Computed values

Ag3Cu(11-20) slab in P-6m2, 7.0 Å thick film by LDA (remark: doubtful: it includes the strain energy of another functional's geometry) => surface energy 1.28 J/m2
TiRhAl5 in P4/mmm, Va_{Ti}^{×} defect, pure-element reservoirs, 28-atom supercell by r2SCAN => defect formation energy 1.55 eV
Mg2Mo3O8 in P63mc by AM05 (remark: doubtful: it includes the strain energy of another functional's geometry) => energy of formation -2.16 eV/atom
AuSnSb in F-43m by SCAN+rVV10 => density of states within about 0.4 eV of the Fermi level 0.363 states/eV per atom
HgSe (mercury selenide) in Pnma, atomically thin sheet, 2-layer by rev-vdW-DF2 => ionization energy 5.18 eV; vs experiment: HgSe (F-43m): ionisation energy = 5.8 eV (photoelectric threshold)
In4GaAs5 in I-4, Va_{As}^{×} defect (next to 4 In), pure-element reservoirs, 40-atom supercell by r2SCAN => defect formation energy 3.00 eV
Hf4O in C2/c, Zr_{Hf} defect (14-fold site), 1-in-24 replacement by optB88-vdW (remark: doubtful: it includes the strain energy of another functional's geometry) => substitution energy 0.02 eV
TiHf2S6 in P-31m, atomically thin sheet, 1-layer slab by r2SCAN+rVV10 => electron affinity 5.48 eV
GdCuGe in P63/mmc, Si substituting for Ge, 1 in 8 by MACE-MPA-0 (machine-learned potential) => substitution energy 0.06 eV
Zr2TiGa2 in P4/mbm by PET-OMat-S (machine-learned potential) => shear modulus (Hill average) 62.96 GPa, Young's modulus (Hill average) 158.7 GPa, elastic constant C11 179.3 GPa, elastic constant C12 60.96 GPa, elastic constant C13 89.84 GPa, elastic constant C33 153.2 GPa
Sr2CaSbBr3 in P4/mmm, neutral Sr-on-Ca antisite, 28-atom cell, from the pure elements by HSE06 (remark: doubtful: it includes the strain energy of another functional's geometry) => defect formation energy -0.27 eV
Sr6LiMgIn4 in C2/m by r2SCAN => mean distance from Mg to its 14 nearest neighbours 3.783 Å, mean distance from Li to its 14 nearest neighbours 3.784 Å
Sr2Pt4CuAl3 in P-4m2, Zn_{Al} defect (4-fold site), 1-in-12 replacement by r2SCAN => density of states within about 0.4 eV of the Fermi level 0.412 states/eV per atom
TiCoAgAl(1 1 0) slab in P4mm, 12.1 Å thick film by r2SCAN => surface energy 1.50 J/m2
MoCu4Ni3 in Pmm2 by PBEsol => energy of formation 0.13 eV/atom
TiMo2S3Se3 in Cm by rMS-RPBEl => calculated band gap 0.28 eV
Cs6Fe2O5 in Cm, Ba substituting for Cs (18-fold site), 1 in 12 by HSE06 (remark: doubtful) => net spin moment of the cell 0.500 μB, largest spin moment on one atom 3.562 μB
ScFe5Ga7 in Cm, Va_{Fe}^{×} defect (next to 3 Fe and 7 Ga), pure-element reservoirs, 26-atom supercell by PBEsol => defect formation energy 1.25 eV
PtPd9Ag2 in P4/mmm by vdW-DF3-opt1 => density of states within about 0.4 eV of the Fermi level 1.357 states/eV per atom
Hf4ZrS8Te2 in C2/m, atomically thin sheet, 1-layer slab by vdW-DF2 => ionization energy 5.23 eV
Pb2Sn2Se2STe in Amm2 by r2SCAN+rVV10 => mean distance from Se to its nearest neighbour 2.665 Å
orthorhombic silver indium selenide(1 0 0) slab, 7.3 Å thick film by HISS => ionization energy 6.56 eV
EuZnSbF(1 0 0) slab in P4/nmm, 8.5 Å thick film by r2SCAN (remark: doubtful: it includes the strain energy of another functional's geometry) => surface energy 0.64 J/m2
PtCu2(10-10) slab in P-3m1, 4.6 Å thick film by TM => density of states within about 0.2 eV of the Fermi level 0.637 states/eV per atom
Ra2Sn(1 1 1) slab in Fm-3m, 9.8 Å thick film by HSE06 => calculated smallest direct gap 0.791 eV
HfTiTe4 in Imma, (110) surface, 8.3 Å film by PET-OMAD-S (machine-learned potential) => surface energy 0.41 J/m2
TaMo5 in C2/m by HSE06 => calculated band gap 0.00 eV
α-SnO in P4/nmm, sheet, 1 layer by r2SCAN+D3(BJ) => calculated band gap 3.42 eV; vs experiment: SnO (P4/nmm): optical gap = 4.2 eV (nanostructure, 1 layer, electron energy-loss onset)
WC-type molybdenum monocarbide, Ge_{Mo} defect, 1-in-18 replacement by rVV10 => density of states within about 0.4 eV of the Fermi level 0.301 states/eV per atom
Ga7AlP7As in Cm, P_{Ga}^{×} defect (site 3 of 7), pure-element reservoirs, 32-atom supercell by PBEsol (remark: doubtful) => defect formation energy 2.43 eV
Heusler Rh2NiSn(1 1 0) slab, 6.5 Å thick film by optPBE-vdW => work function 4.82 eV
Ti3VGeSi7 in P2, Va_{Si}^{×} defect (site 6 of 7), 36-atom host supercell by r2SCAN+SOC => density of states within about 0.4 eV of the Fermi level 0.401 states/eV per atom